Computed values

Within r²SCAN+rVV10, SbO2F in Pnma is found to have a density of 5.86 g cm⁻³, an energy above the lowest-energy combination of other phases of 34 meV/atom and a crystal binding energy relative to isolated atoms of 4.10 eV per atom.
Within DFT (r2SCAN), orthorhombic CaGe in Cmcm, #63 is found to have a density of 3.80 g cm⁻³, an energy above the lowest-energy combination of other phases of 18 meV/atom, a crystal binding energy relative to isolated atoms of 3.73 eV per atom and a total DOS at the Fermi energy of 0.39 per eV per atom.
Within DFT (r2SCAN), tetragonal SrCeN₂ in I4₁/amd, #141 is found to have an E_f of -1.36 eV per atom.
tetragonal ordered In₀.₅Al₀.₅N in I4̄2d, #122 was studied in hybrid DFT (HSE06), where its theoretical VBM–CBM gap equals 2.57 eV. In experiments on In0.5Al0.5N (alloy, wurtzite, P63mc), the optical gap is 2.56 eV (film, sputtered on sapphire, degenerate n-type 10^20-10^21 cm-3, Burstein-Moss shifted).
HgCN2 in P21/c was studied in r²SCAN+rVV10, where its theoretical minimum direct band gap equals 2.39 eV.
rhombohedral Ba₈Ta₃V₃O₂₃ in R3m, #160 was studied in DFT (r2SCAN), where its density equals 6.59 g cm⁻³, its energy above the lowest-energy combination of other phases equals 17 meV/atom and its crystal binding energy relative to isolated atoms equals 6.42 eV per atom.
orthorhombic YMnCo in Imma, #74 was studied in DFT (r2SCAN), where its E_f equals -0.08 eV per atom.
Within DFT (r2SCAN), Ca4Au3In in Im-3m is found to have an E_f of -0.71 eV per atom.
γ-germanium nitride was studied in DFT (r2SCAN), where its ion-clamped dielectric constant (r²SCAN) equals 6.31.
Within DFT (r2SCAN), orthorhombic Al₂CrS₄ in I222, #23 is found to have a largest local moment of 3.33 μB, a magnetisation μ_0M of 0.31 T and a magnetic energy difference ΔE = E_other − E_FM (lowest-energy other order) of 3 meV per magnetic atom.
orthorhombic ThMnH₈ in Amm2, #38 was studied in DFT (r2SCAN), where its mean atomic volume equals 7.2 A^3/atom.
Within HSEsol, rhombohedral Ba₂CuO₂Br in R3̄m, #166 is found to have a theoretical VBM–CBM gap of 3.80 eV.
Cs2SnI4 in Cmce was studied in r²SCAN+rVV10, where its total magnetic moment per atom equals 0.00 Bohr magnetons per atom.
Within DFT (PBE), monoclinic Gd(OH)₂Cl in P2₁/m, #11 is found to have a largest local moment of 6.84 μB, a magnetisation μ_0M of 0.00 T and a magnetic energy difference ΔE = E_other − E_FM (lowest-energy other order) of -1 meV per magnetic atom.
Within DFT (r2SCAN), rhombohedral Al₅C₃N in R3̄m, #166 is found to have a theoretical VBM–CBM gap of 0.00 eV. In experiments on Al5C3N (alloy, P63/mmc), the band gap is 2.2 eV.
Within GW (G0W0 from r²SCAN), orthorhombic K₅Na₃Pt₄As₈ in Pmm2, #25 (start: r²SCAN) is found to have a theoretical VBM–CBM gap of 0.67 eV.
cubic LiRhBe₄ in F4̄3m, #216 was studied in DFT (PBE), where its total magnetic moment per atom equals 0.00 Bohr magnetons per atom.
Within DFT (r2SCAN), hexagonal ZrFe₂Co₃ in P6/mmm, #191 is found to have a mean atomic volume of 13.3 A^3/atom.
Within optB86b-vdW, monoclinic Ho₂ScInO₆ in C2/m, #12 is found to have a mean atomic volume of 12.1 A^3/atom.
monoclinic CoFeO₂(OH)₂ in Pm, #6 was studied in r²SCAN+rVV10, where its E_f equals -1.36 eV per atom.
tetragonal Mn₂FeF₆ in P4₂/mnm, #136 was studied in PBE+U, where its largest local moment equals 4.26 μB, its magnetisation μ_0M equals 0.00 T and its magnetic energy difference ΔE = E_other − E_FM (lowest-energy other order) equals -18 meV per magnetic atom.
orthorhombic Sc₃Ru₂Si₃ in Cmcm, #63 was studied in DFT (PBE), where its density equals 5.16 g cm⁻³, its energy above the lowest-energy combination of other phases equals 9 meV/atom, its crystal binding energy relative to isolated atoms equals 5.83 eV per atom and its total DOS at the Fermi energy equals 0.40 per eV per atom.
monoclinic KNbI₃ in C2/m, #12 was studied in r²SCAN+rVV10, where its total magnetic moment per atom equals 0.00 Bohr magnetons per atom.
Within r²SCAN+U, huntite-type gadolinium iron borate is found to have a largest local moment of 6.88 μB, a magnetisation μ_0M of 0.00 T and a magnetic energy difference ΔE = E_other − E_FM (lowest-energy other order) of -15 meV per magnetic atom.
trigonal Ba₄Ta₂O₉ in P3̄m1, #164 was studied in hybrid DFT (HSE06), where its theoretical VBM–CBM gap equals 4.96 eV.
rhombohedral NaCdCl₃ in R3̄m, #166 was studied in HSE06+D3, where its mean atomic volume equals 26.0 A^3/atom.
tetragonal Ca₂LaMg in P4/mmm, #123 was studied in DFT (r2SCAN), where its mean atomic volume equals 36.1 A^3/atom.
Within DFT (r2SCAN), TlNiMn2O6 in Immm is found to have a total magnetic moment per atom of 0.60 Bohr magnetons per atom.
Within DFT (r2SCAN), hexagonal Ti₃Ni₃SiP₂ in P6̄2m, #189 is found to have a shear modulus G of 112 GPa and a modulus of elasticity of 282 GPa.
Within r²SCAN+rVV10, Li2HfCl4F2 in I4/mmm is found to have a shear modulus G of 17 GPa and a modulus of elasticity of 42 GPa.
Within r²SCAN+U, orthorhombic Mn₂MoO₂(BO₃) in Pbam, #55 is found to have a largest local moment of 4.22 μB, a magnetisation μ_0M of 0.00 T and a magnetic energy difference ΔE = E_other − E_FM (lowest-energy other order) of -86 meV per magnetic atom.
monoclinic Ni₆Fe₃Si₃O₁₆ in C2, #5 was studied in hybrid DFT (HSE06), where its theoretical minimum direct band gap equals 1.70 eV and its density equals 5.29 g cm⁻³.